Simulation summary

Crystal & Symmetry & System & lab value & Functional & Volume [Å3/atom] \\
\hline
CuPt-ordered InGaAs2 & R3m, No. 160 & -1% biaxial strain in the (0001) plane & - & GGA-PBE & 26 \\
ZrNi4Sn & F-43m, No. 216 & - & - & PET-OMat-S (machine-learned potential) & 14 \\
YLaCo2Si2 & P4mm, No. 99 & at 4 GPa & - & PET-OMat-S (machine-learned potential) & 18 \\
CsTlF3 & Fm-3m, No. 225 & -1% biaxial strain in the (001) plane & - & PET-MAD-S 1.6 (machine-learned potential) & 22 \\
NaSr2OsS6 & Fm-3m, No. 225 & - & - & MACE-MPA-0 (machine-learned potential) & 24 \\
LaRu2As2 & I4/mmm, No. 139 & - & - & GGA-PBE & 19 \\
211 MAX phase Zr2AlC & - & - & - & PET-OMAD-S (machine-learned potential) & 17 \\
caesium hexafluorosilicate & Fm-3m, No. 225 & +2% uniaxial strain along [111] & unstrained Cs2SiF6 (Fm-3m): volume 19.52 Å³/atom (diffraction) & PET-MAD-S 1.6 (machine-learned potential) & 20 \\